formula; space group; case; observed; theory; remark; result
Zr₃CoGe₂(100); Pnma; 10.6 Å film; -; OFR2; -; electron work function 3.96 eV
Fe2P2O7; P21/c; neutral Cu interstitial, 44-atom cell; -; DFT-PBEsol; -; "total spin moment ms of the cell 31 Bohr magnetons; largest on-site spin moment 3.464 Bohr magnetons"
Ti₃VFe₄(110); P4/mmm; 4.1 Å film; -; DFT-PBEsol; -; "mean nearest-neighbor separation 2.316 Å; separation of the film's two opposite outermost atomic planes 2.127 Å; min. internuclear distance 2.226 Å"
Ca₂Zn₂In; P4/mbm; Ag_{In}, 1 in 6; -; DFT-PBEsol; doubtful; substitution energy 0.64 eV
BaHAt; P4/nmm; (100) surface, 9.4 Å film; -; DFT-PBEsol; -; surface energy γ 0.37 J/m^2
Sc8SnSb5; I-4; neutral Ar interstitial, 28-atom cell, from the pure elements; -; optPBE-vdW; doubtful: it includes the strain energy of another functional's geometry; formation enthalpy 5.73 eV
Fe₂CoNi₄; R3m; -; -; PET-OMat-S (machine-learned potential); -; compression modulus 168 GPa
NbPtGe(010); Pnma; 7.9 Å film; bulk NbPtGe (Pnma): band gap = 0 eV (metallic, no gap); DFT-HSE06; -; theoretical bandgap energy 0.00 eV
YMoO3; Pnma; (001) surface, 10.4 Å film; -; HISS; not the ground state; net magnetization 0.60 μ_B/atom
Ca₃RhSn₃; C2/m; -; -; DFT-PBEsol; -; heat of formation -0.71 eV/atom
Ir₇Rh₃; C2/m; -; -; DFT-HSE06; -; electronic density of states near the Fermi level (within about 0.2 eV) 0.782 states/eV per atom
MgZn₆S₇; R3m; N_{S} (site 7 of 7), 1 in 21; -; DFT (LDA); doubtful; "total spin moment ms of the cell 0.403 Bohr magnetons; largest on-site spin moment 0.151 Bohr magnetons"
Hg₃STe₂(100); Imm2; 4.5 Å film; -; vdW-DF-cx; -; VBM depth below vacuum 5.28 eV
HfCu₂(112̄0); P6/mmm; 12.7 Å film; -; DFT-PBEsol; -; electronic density of states near the Fermi level (within about 0.2 eV) 0.690 states/eV per atom
Hf₄AuZnC₂; P6̄m2; Vac_{Hf}⁰ (site 1 of 2), 32-atom cell, from the pure elements; -; DFT-HSE06; doubtful: it includes the strain energy of another functional's geometry; formation enthalpy 5.14 eV
Zr₄AlAs(101); P4/mcc; 6.3 Å film; -; HISS; doubtful: it includes the strain energy of another functional's geometry; surface energy γ 1.95 J/m^2
NiB; I41/amd; (110) surface, 6.2 Å film; -; DFT-r2SCAN; -; surface energy γ 1.57 J/m^2
SrCa₂Al(110); P4mm; 5.4 Å film; -; DFT-HSE06; -; electron work function 2.75 eV
WMo₃ReS₁₀; Cm; 2D slab, 2 layers; -; HSE06+D3(BJ); -; theoretical bandgap energy 0.00 eV
MnBiS2Br; C2/m; (100) surface, 18.7 Å film; -; DFT-r2SCAN; not the ground state; largest on-site spin moment 4.553 Bohr magnetons
GaAl₂AsSb₂(100); I4̄m2; 10.6 Å film; -; HISS; -; theoretical smallest direct gap 1.595 eV
WGe2; I4/mmm; Bi substituting for W, 1 in 9; -; rVV10; -; electronic density of states near the Fermi level (within about 0.4 eV) 0.308 states/eV per atom
BaIrNiSi2; I-4m2; Ru substituting for Ir, 1 in 5; -; DFT-PBEsol; -; electronic density of states near the Fermi level (within about 0.4 eV) 0.531 states/eV per atom
Y7Rh3; P63mc; neutral Y vacancy (site 2 of 3), 40-atom cell; -; DFT-HSE06; -; electronic density of states near the Fermi level (within about 0.4 eV) 0.751 states/eV per atom
Co₄BC; Fdd2; -; -; DFT-HSE06; doubtful: the cell's symmetry or starting geometry may have kept it from a lower structure; heat of formation 0.54 eV/atom
ZrPt₆Zn₅; Cmmm; -; -; PET-OMAD-S (machine-learned potential); -; "VRH shear modulus G 66.36 GPa; Hill Young's modulus EH 177.7 GPa; polycrystalline Poisson's ratio ν (Hill average) 0.339; longitudinal wave velocity of the polycrystalline aggregate 4.257 km s⁻¹; polycrystalline shear wave velocity 2.100 km s⁻¹; ΘD (elastic) 287.1 K"
AgHg₂BS₄; Pmn2₁; In_{Hg}, 1 in 8; -; DFT-r2SCAN; -; "theoretical largest gap near EF 0.924 eV; theoretical energy gap between occupied and unoccupied states 0.000 eV"
TaMoRuCo₂Rh₃; Pm; -; -; DFT-PBEsol; -; volume 13.2 Å³ per atom
YCuAl₂; C2/m; -; -; AM05; -; electronic density of states near the Fermi level (within about 0.4 eV) 0.530 states/eV per atom
TaWN(100); P4/nmm; 4.6 Å film; -; rev-vdW-DF2; -; electronic density of states near the Fermi level (within about 0.2 eV) 0.657 states/eV per atom
modified-fluorite RuO₂; -; Rh_{Ru}, 1 in 8; -; r2SCAN+D3(BJ)-ATM; -; substitution energy 0.41 eV
MgNiO2; Pmmm; Mn substituting for Ni, 1 in 8; -; r2SCAN+rVV10; -; "total spin moment ms of the cell 3 Bohr magnetons; largest on-site spin moment 4.176 Bohr magnetons"